Simulation summary

Experiment gives Ge (diamond type, Fd-3m) a highest zone-centre phonon of 301 cm⁻¹ (Raman scattering). Within LDA, Ge (#12) (remark: without LO-TO splitting) is found to have an ω<sub>max</sub>(Γ) of 308 cm^-1.
MnPt<sub>2</sub>Sn (#225) was studied in OFR2, where its density of states within about 0.2 eV of the Fermi energy equals 0.466 states/eV per atom, its average band velocity magnitude at E<sub>F</sub> equals 7.232 10⁵ m/s, its degree of spin polarisation around E<sub>F</sub> equals -18.29 % and its maximum local spin moment equals 3.922 μ_B.
ordered PbZr<sub>0.5</sub>Ti<sub>0.5</sub>O<sub>3</sub> (#25) (under biaxial strain of +0.75% in the (001) plane) was studied in r2SCAN+rVV10, where its calculated E<sub>g</sub>^dir equals 2.703 eV.
HfTi<sub>2</sub>Pt<sub>4</sub>Sb<sub>4</sub> (#42) was studied in r2SCAN, where its V/N equals 21.9 Å³ per atom.
Within PET-OMat-S (machine-learned potential), MnAg<sub>10</sub> (#12) is found to have a min. optical phonon freq. at Γ (imag. as negative) of 68.19 cm^-1.
Within PBEsol, Li<sub>2</sub>SrGeS<sub>3</sub>Se (#8) is found to have a hole effective mass (harmonic mean over directions) of 0.718 mₑ.
Measurements on unstrained NbNi3 (I4/mmm) find a volume of 12.14 Å³/atom (diffraction). Within PET-OMat-S (machine-learned potential), γ''-NbNi3 (I4/mmm) (-2% uniaxial strain along [001]) is found to have a V/N of 12.3 Å³ per atom.
SrCo<sub>3</sub>V<sub>4</sub>O<sub>12</sub> (#204) (in the CaCo<sub>3</sub>V<sub>4</sub>O<sub>12</sub> lattice) was studied in HSE06 (remark: doubtful: the run may have ended in a false, metastable or unconverged electronic or spin state), where its magnetic moment per atom equals 0.35 μB per atom.